DFT results

1. Co₂RhIr₃Ru₄ (space group C2): GGA-PBEsol (remark: doubtful) maximum spin magnetic moment on a single atom 0.580 μ_B
2. MnNaCs₂H₆ (space group P-3m1), -3% biaxial strain in the (0001) plane: v2-sregTM maximum spin magnetic moment on a single atom 2.003 μ_B
3. CrLiRb₂I₆ (space group P-3m1), -1.5% biaxial strain in the (0001) plane: GGA-PBEsol maximum spin magnetic moment on a single atom 2.964 μ_B, MAE (positive for easy axis) 0.010 meV per atom, volumetric magnetocrystalline anisotropy Kmc (positive for easy axis, negative for easy plane) 0.045 MJ/m³, orbital moment m_orb of the most strongly magnetic element 0.081 μ_B, energy difference ΔE with respect to the unstrained lattice 1.906 meV per atom, mean in-plane stress (negative in compression) -0.555 GPa
4. MnCdS₂ (space group Cm), -1% biaxial strain in the (100) plane: SCAN maximum spin magnetic moment on a single atom 4.286 μ_B
5. CoMo (space group Pm-3m), on the lattice of TiCo: GGA-PBEsol maximum spin magnetic moment on a single atom 1.329 μ_B
6. CrNa₃F₆ (space group P-31c): DFT-LDA maximum spin magnetic moment on a single atom 2.962 μ_B
7. MnBa₂P₂O₈ (space group C2/m), +1.6% biaxial strain in the (001) plane, other dimensions held: r2SCAN meta-GGA maximum spin magnetic moment on a single atom 4.320 μ_B, energy difference ΔE with respect to the unstrained lattice 4.383 meV per atom, mean in-plane stress (negative in compression) 2.558 GPa
8. CoPd6Al (space group P4/mmm): GGA-PBEsol (remark: not the ground state) maximum spin magnetic moment on a single atom 2.011 μ_B
9. OsLiCl₆ (space group R-3m), at 1 GPa: HSE06 hybrid DFT maximum spin magnetic moment on a single atom 2.180 μ_B
10. MnCa₂Br₆ (space group R-3): DFT-LDA maximum spin magnetic moment on a single atom 4.271 μ_B
11. Ho₂CN₂O₂ (space group P-3m1): CAM-B3LYP maximum spin magnetic moment on a single atom 3.939 μ_B
12. RuPrBa₂O₆ (space group P4/mmm), +4.5% uniaxial strain along [100]: HLE17 maximum spin magnetic moment on a single atom 2.035 μ_B; vs measured: unstrained RuPrBa2O6 (P21/c): ordered moment = 2.2 μB (for Pr, give or take 0.1, at 7 K, by neutron diffraction)